First-principles data

1. PdCo2PtGe2 (space group Amm2): r2SCAN net magnetization 0.00 μB/atom
2. HfZr2TiTe8 (space group P2/m), at 8 GPa: rVV10 average volume per atom 26.0 Å³ per atom
3. K3NbSe2Te2 (space group Fmm2): PBEsol average volume per atom 34.6 Å³ per atom
4. BaSe2Te (space group P-42_1m): AM05 (remark: doubtful: it includes the strain energy of another functional's geometry) formation energy per atom -1.05 eV per atom
5. RuGe2 (space group I4/mcm): HSE06 computed bandgap 0.00 eV
6. LaInH6 (space group R-3m), on the lattice of LaRhH6: optB86b-vdW average DOS within approximately ±0.2 eV of the Fermi level 0.104 states/eV per atom
7. IrTeBr (space group R3m): rVV10 electron effective mass 0.64 m_0
8. MnBGe (space group P2_1/m): PBEsol average DOS within approximately ±0.2 eV of the Fermi level 0.230 states/eV per atom
9. C8H20AuF6N4P (space group C2/m), at 2 GPa: SevenNet-l3i5+D3(BJ) (machine-learned potential) average volume per atom 8.5 Å³ per atom [experiment: C8H20AuF6N4P (C2/m) at ambient pressure: volume 9.40 Å³/atom (90 K, diffraction)]
10. Cs2TlCrF6 (space group Fm-3m): LDA+U bulk modulus K 52 GPa
11. ScCuPb (space group P-62m), +1.6% biaxial strain in the (10-10) plane: PBEsol average volume per atom 19.8 Å³ per atom
12. SnPtO4 (space group Cmmm), -0.75% biaxial strain in the (100) plane: PBEsol strain energy E_s 2.296 meV/atom, average in-plane normal stress (+ tensile, − compressive) -4.387 GPa
13. Ga7N2P2As3 (space group Cm): RS-DDH computed bandgap 0.87 eV
14. ReB3 (space group R-3m), +3% biaxial strain in the (0001) plane: PET-MAD-S 1.6 (machine-learned potential) strain energy E_s 23.71 meV/atom, average in-plane normal stress (+ tensile, − compressive) 14.23 GPa
15. SiGeC2 (space group P3m1), at 2 GPa: HSE06 average volume per atom 10.9 Å³ per atom
16. ZnSe (space group R3m): HSE06 computed bandgap 2.46 eV [experiment: ZnSe (F-43m): band gap 2.58 eV (298 K)]
17. HfTe3Se (space group Ama2): r2SCAN a 7.249 Å, lattice constant b 9.398 Å, lattice constant c 8.968 Å, ρ 6.961 g cm⁻³, average nearest-neighbor distance 2.803 Å
18. In2GaAl2As5 (space group I-4m2): HSE06 computed bandgap 1.39 eV
19. pyrite-type GeN2, -1% biaxial strain in the (001) plane: GW (G0W0 from PBEsol) computed minimum direct band gap 4.385 eV
20. ZnAt2 (space group I-42d): r2SCAN bulk modulus K 9 GPa
21. Li3BiO4 (space group I4/mmm): SevenNet-0 (machine-learned potential) formation energy per atom -1.55 eV per atom
22. HfWO5 (space group Pm), +2% biaxial strain in the (001) plane: r2SCAN average volume per atom 13.2 Å³ per atom
23. SrZn7O8 (space group P3m1): MS0 electron effective mass 0.20 m_0
24. Ba2LiO2F (space group R-3m): r²SCAN+rVV10 formation energy per atom -2.84 eV per atom
25. Hf3TiO2 (space group C2/m): SevenNet-0 (machine-learned potential) formation energy per atom -1.68 eV per atom
26. Ag2SiO3 (space group P2_12_12_1), -0.75% biaxial strain in the (001) plane: r2SCAN average volume per atom 13.4 Å³ per atom [experiment: unstrained Ag2SiO3 (P212121): volume 13.35 Å³/atom (diffraction)]
27. PtAuPb2 (space group R-3m): HSE06 (remark: doubtful: it includes the strain energy of another functional's geometry) energy relative to the P-3m1 phase 128.5 meV/atom
28. Zr4VB3N2 (space group R-3m): PBEsol ρ 6.431 g cm⁻³, average nearest-neighbor distance 2.275 Å, a 3.258 Å, lattice constant c 40.14 Å, B-site bond length averaged over the 6 nearest neighbours 2.315 Å
29. Zn4STe3 (space group P-43m): LDA (remark: doubtful) electron effective mass 0.24 m_0
30. Zr4NiPd3Sb4 (space group Fmm2): r²SCAN+rVV10 average volume per atom 22.3 Å³ per atom
31. Hf2Co (space group I4/mcm): HSE06 (remark: doubtful: it includes the strain energy of another functional's geometry) formation energy per atom -0.09 eV per atom
32. Hf3Co2Ir2Si5 (space group Pmm2): PBEsol average volume per atom 16.0 Å³ per atom